Simulation summary

We ran PET-OMAD-S (machine-learned potential) on CsRbS in P6<sub>3</sub>/mmc, hexagonal and found that its bulk modulus is 19 GPa.
We ran PET-MAD-S 1.6 (machine-learned potential) on BAl6P6As in R3m and found that its elastic constant C44 is 44.88 GPa, its Poisson's ratio (Hill average) is 0.254, its Vickers hardness (empirical estimate) is 7.461 GPa, its longitudinal speed of sound in a polycrystal is 7.564 km/s, its transverse speed of sound in a polycrystal is 4.342 km/s and its elastic Debye temperature is 532.4 K.
We ran sX-LDA on TaNbB<sub>4</sub> in Pmma, orthorhombic (2 + 2 superlattice) and found that its density of states within about 0.4 eV of the Fermi level is 0.298 states/eV per atom.
We ran GGA-PBEsol on BaCaN4 in C2 (-1% biaxial strain in the (001) plane) and found that its lowest optical phonon at the zone centre (negative if imaginary) is 124.0 cm⁻¹.
When LiIrSe2 in P-3m1 is calculated with LDA, the bulk modulus is 72 GPa.
We ran PET-MAD-S 1.6 (machine-learned potential) on Co<sub>2</sub>HfSi<sub>2</sub> in I4/mmm, tetragonal (-3% biaxial strain in the (100) plane) and found that its volume is 12.6 Å³ per atom.
We ran GW (G₀W₀@HSE06) on SrAuF5 in P-1 and found that its calculated smallest direct gap is 7.267 eV.
When CuIn<sub>3</sub>Sb<sub>2</sub>Te<sub>2</sub> in P-4m2, tetragonal is calculated with GGA-PBEsol, the shear modulus (Hill average) is 19.95 GPa, the Young's modulus (Hill average) is 52.30 GPa, the elastic constant C11 is 77.45 GPa, the elastic constant C12 is 23.74 GPa, the elastic constant C13 is 37.66 GPa and the elastic constant C33 is 62.14 GPa.
When RbBiSeTe in R3m, rhombohedral is calculated with GGA-PBEsol (remark: without LO-TO splitting), the highest zone-center phonon is 143 cm⁻¹.
When HfTa3Pt8 in Immm is calculated with GGA-PBEsol, the density of states within about 0.4 eV of the Fermi level is 0.344 states/eV per atom, the shear modulus (Hill average) is 83.01 GPa, the Young's modulus (Hill average) is 225.0 GPa, the highest zone-centre vibration of the computed cell is 178.9 cm⁻¹, the Poisson's ratio (Hill average) is 0.355 and the longitudinal speed of sound in a polycrystal is 4.350 km/s.
When SnSiO<sub>4</sub> in I-4, tetragonal (at 5 GPa) is calculated with CHGNet 0.3.0+D3(BJ) (machine-learned potential) (remark: doubtful: it relaxed to a cell whose proportions differ from the given one's by over 8%), the volume is 12.8 Å³ per atom.
When Fe<sub>7</sub>Co in Im-3m, cubic is calculated with r²SCAN (remark: without LO-TO splitting), the highest zone-center phonon is 313 cm⁻¹.
When AgCuHgGeSe<sub>4</sub> in I-4, tetragonal (-0.5% biaxial strain in the (100) plane) is calculated with N12, the volume is 24.5 Å³ per atom.
We ran DD-PBE0 on MgZn<sub>5</sub>S<sub>4</sub>Se<sub>2</sub> in P3m1, trigonal (+2% biaxial strain in the (0001) plane, other dimensions held) and found that its calculated smallest direct gap is 2.844 eV.
We ran optB88-vdW on Ag<sub>3</sub>Bi in Pmmn, orthorhombic (on the lattice of Ag3Sb) and found that its calculated band gap is 0.00 eV.
We ran HSE06+D3(BJ) on LiSO3F in C2/m and found that its volume is 12.6 Å³ per atom. In the lab, it shows a volume of 13.50 Å³/atom (diffraction).
When La<sub>2</sub>Rh<sub>6</sub>BC in Fm-3m, cubic is calculated with MACE-MPA-0 (machine-learned potential), the shear modulus (Hill average) is 54.65 GPa, the Young's modulus (Hill average) is 147.5 GPa, the elastic constant C11 is 249.9 GPa, the elastic constant C12 is 119.2 GPa, the elastic constant C44 is 48.49 GPa and the Poisson's ratio (Hill average) is 0.349.
We ran LDA on Rb<sub>2</sub>AsF<sub>5</sub> in I4mm, tetragonal (remark: without LO-TO splitting) and found that its highest zone-center phonon is 606 cm⁻¹.
When D019 MoIr<sub>3</sub> (-0.75% biaxial strain in the (0001) plane) is calculated with PET-OMat-S (machine-learned potential), the lowest optical phonon at the zone centre (negative if imaginary) is 104.2 cm⁻¹.
We ran HSE06 on Ga<sub>2</sub>Al<sub>2</sub>BAs<sub>5</sub> in R3m, rhombohedral and found that its calculated smallest direct gap is 0.827 eV and its hole mass (harmonic mean over directions) is 0.178 m_e.
When HfAl<sub>5</sub> in Cmmm, orthorhombic (-1% uniaxial strain along [001]) is calculated with HSE06 (remark: without LO-TO splitting), the highest zone-center phonon is 330 cm⁻¹.
We ran r²SCAN on K3HCl2 in P-3m1 (+1.5% uniaxial strain along [11-20], other dimensions held) and found that its mean distance to the nearest neighbour is 3.029 Å, its shortest distance from Cl to its first shell of neighbours is 3.122 Å and its longest distance from Cl to its first shell of neighbours is 3.134 Å.
We ran GGA-PBEsol on SrZnCdF<sub>6</sub> in P312, trigonal (remark: doubtful: two programs disagree under PBEsol) and found that its birefringence (extraordinary less ordinary index) is -0.045.
We ran r2SCAN+D3(BJ) on BiOI (bismuth oxide iodide) in C2/m, monoclinic and found that its mean distance from the O site to its 3 nearest neighbours is 2.216 Å.
When open-framework silicon (Si24) is calculated with RS-DDH, the calculated band gap is 0.93 eV. Measurements on it find a band gap of 1.35 eV (Si24, quasi-direct).
When InGaBP<sub>3</sub> in P3m1, trigonal (-1% uniaxial strain along [0001]) is calculated with PET-OMat-S+D3(BJ) (machine-learned potential), the mean lattice thermal conductivity at 300 K is 8.149 W/(m K), the lattice thermal conductivity across the c axis at 300 K is 8.763 W/(m K), the lattice thermal conductivity along the c axis at 300 K is 6.920 W/(m K) and the mean lattice thermal conductivity at 300 K with a single isotope of each element is 8.225 W/(m K).
When Al<sub>7</sub>PAs<sub>4</sub>Sb<sub>2</sub> in R3m, rhombohedral is calculated with AM05 (remark: doubtful: it includes the strain energy of another functional's geometry), the formation energy is -0.30 eV per atom.
When Mg<sub>2</sub>ScZrAu<sub>2</sub>Ag<sub>2</sub> in P-4m2, tetragonal is calculated with vdW-DF3-opt2, the formation energy is -0.49 eV per atom.
We ran LDA on Rb<sub>2</sub>PoCl<sub>6</sub> in Fm-3m, cubic and found that its calculated smallest direct gap is 2.988 eV.
We ran r²SCAN on PbO<sub>2</sub> (lead dioxide) in C2/m, monoclinic (at 6 GPa) and found that its longest distance from Pb to its first shell of neighbours is 2.294 Å and its change in volume is -13.94 %.
When La2AsS in P4/mmm is calculated with GGA-PBEsol, the formation energy is -1.91 eV per atom.
We ran PET-MAD-S 1.6 (machine-learned potential) on Cu2ZnTiS4 in I-42m and found that its lowest optical phonon at the zone centre (negative if imaginary) is 72.19 cm⁻¹.